PBEsol gives MoCr2Ge (Ama2) (-2% biaxial strain in the (010) plane) a volume per atom of 12.5 Å³/atom.
PET-OMat-S (machine-learned potential) gives ordered Zn0.25Cd0.75Te (Pm-3m) a volume per atom of 27.8 Å³/atom.
PBEsol gives Al2Cu3Y (Cmmm) a volume per atom of 15.4 Å³/atom.
HSE06+D3(BJ) gives C6H4ClN3 (Fdd2) a volume per atom of 11.5 Å³/atom. As measured, C6H4ClN3 (Fdd2) has a volume of 11.94 Å³/atom (293 K, diffraction).
GFN1-xTB (tight binding) predicts that Al5As4InP2 (P3m1) (P = 1.5 GPa) has a volume per atom of 21.8 Å³/atom.
SevenNet-l3i5+D3(BJ) (machine-learned potential) gives Al2Se11Si4 (P-1) a volume per atom of 26.6 Å³/atom.
PBEsol predicts that OSeTi (P3_1) has a volume per atom of 23.3 Å³/atom.
HSE06+D3 predicts that SnW2O8 (P-3m1) has a volume per atom of 16.3 Å³/atom.
PET-OMAD-S (machine-learned potential) gives CuInPdZr (P4/nmm) a volume per atom of 16.7 Å³/atom.
r2SCAN gives H2Mn (I4/mmm) (P = 10 GPa) (remark: not the ground state) a volume per atom of 6.1 Å³/atom.
HISS gives Ba3HfSb6Zr2 (C2/m) a volume per atom of 32.3 Å³/atom.
r2SCAN predicts that ZrNb2Ti3Ge2Si (Amm2) (+1.2% biaxial strain in the (010) plane) has a volume per atom of 17.0 Å³/atom.
MACE-MPA-0 (machine-learned potential) gives Al2BaNbO6 (I-42m) a volume per atom of 11.1 Å³/atom.
PBEsol gives RuSi2 (P4/mmm) a volume per atom of 14.2 Å³/atom.
r2SCAN+SOC gives Re7V2 (P-3m1) a volume per atom of 14.4 Å³/atom.
r2SCAN predicts that chalcopyrite CdGeP2 (I-42d) (+0.8% isotropic strain within the (110) plane) has a volume per atom of 22.7 Å³/atom. In the lab, unstrained CdGeP2 (I-42d) shows a volume of 22.15 Å³/atom (diffraction).
PET-OMat-S (machine-learned potential) gives Co2CuNi (P2_1/m) (+1.5% strain applied along the [100] axis) a volume per atom of 11.1 Å³/atom.
r2SCAN predicts that FeCu2Al4 (R3m) (R3m order with 75% unlike pairs) has a volume per atom of 13.6 Å³/atom.
vdW-DF3-opt2 gives tetragonal Si2Y a volume per atom of 19.1 Å³/atom. In the lab, Si2Y (P6/mmm) shows a volume of 17.53 Å³/atom (diffraction).
TPSS gives CdCsSb (P6_3mc) a volume per atom of 46.1 Å³/atom.
optB88-vdW predicts that PtS2Se2Ti (P-3m1) (-0.75% isotropic strain within the (11-20) plane) has a volume per atom of 21.0 Å³/atom.
PET-OMat-S (machine-learned potential) predicts that Cd2MgTe3 (Cm) (Imm2 configuration) has a volume per atom of 35.7 Å³/atom.
HSE12s gives Pd4Si3Sr2Zn (P-4m2) a volume per atom of 18.8 Å³/atom.
PET-MAD-S 1.6 (machine-learned potential) gives AlIn3N2Sb2 (Cm) a volume per atom of 22.1 Å³/atom.